| Compound | Space group | Case | Theory | Remark | Mean atomic volume [Å³ per atom] | experiment |
|---|---|---|---|---|---|---|
| Mg₂Zr₂Mn | I4/mmm | - | DFT-PBEsol | - | 19.9 | - |
| Hf₂ZrGe₂ | P4/mbm | - | DFT-r2SCAN | - | 19.0 | - |
| Nb₄P₅ | I4/m | biaxial ε∥ = -1%, (001) plane | GAM | - | 15.6 | - |
| CuSnO₃ (copper stannate) | R3̄ | - | DFT-r2SCAN | - | 11.3 | - |
| ordered In₀.₇₅Al₀.₂₅P₀.₅Sb₀.₅ | P3m1 | biaxial ε∥ = -0.5%, (101̄0) plane | LAK | - | 30.0 | - |
| In₃Al₂N₃Sb₂ | Imm2 | - | DFT-PBEsol | - | 19.5 | - |
| BaTiP₂ | Cmcm | - | MACE-MPA-0+D3(BJ) (machine-learned potential) | - | 22.9 | - |
| Fe₇RhNi₂ | P3m1 | - | DFT-PBEsol | doubtful | 10.6 | - |
| GeSeTe | Immm | external pressure of 4.5 GPa | DFT (LDA) | - | 25.5 | - |
| C18H4I4N4S4 | P-1 | at 2 GPa | r2SCAN+rVV10 | - | 14.1 | - |
| ordered V₃Te₀.₅Se₀.₅ | P3 | - | DFT-r2SCAN | - | 13.8 | - |
| BeHg2Zn2Se5 | R3m | - | r2SCAN+rVV10 | - | 23.8 | - |
| rock-salt RbH | Fm-3m | - | DFT-PBEsol | - | 26.0 | volume = 27.50 Å³/atom (diffraction) |
| ordered In₀.₅Ga₀.₅Se₀.₂₅Te₀.₇₅ | R3m | - | SevenNet-l3i5 (machine-learned potential) | - | 27.6 | - |
| Co₆Al | R3̄ | external pressure of 3 GPa | DFT-PBEsol | - | 10.7 | - |
| Sr₃Lu₄O₉ | R3 | - | DFT-HSE06 | - | 15.5 | - |
| Ti₅Al₂C₃ | R3̄m | uniaxial [112̄0] strain of +2% | DFT-PBEsol | - | 13.1 | - |
| SrSn2Se3 | Immm | -1.2% uniaxial strain along [010] | DFT-HSE06 | - | 28.4 | - |
| Ga3N2As | R3 | - | DFT-PBEsol | - | 14.6 | - |
| zircon-type lutetium orthovanadate | I4₁/amd | biaxial ε∥ = +3%, (001) plane | DFT-HSE06 | - | 13.5 | unstrained LuVO4 (I41/amd): volume = 12.80 Å³/atom (298 K, diffraction) |
| La5Y3Sb8 | R-3m | +2.25% biaxial strain in the (0001) plane | vdW-DF3-opt1 | - | 32.6 | - |
| BaLaNiSbO₆ | Cm | external pressure of 2 GPa | DFT-r2SCAN | - | 12.9 | - |
| Cr₄Mo | R3̄m | - | DFT-PBEsol | - | 12.0 | - |
| Ca₄Pd₃Zn | Pmm2 | - | SevenNet-0 (machine-learned potential) | - | 24.8 | - |